{"formula": "TcO3F", "sg": "P21/c", "xc": "r2SCAN+rVV10", "volume [Å³ per atom]": 15.4, "measured": "volume = 13.40 Å³/atom (158 K, diffraction)"}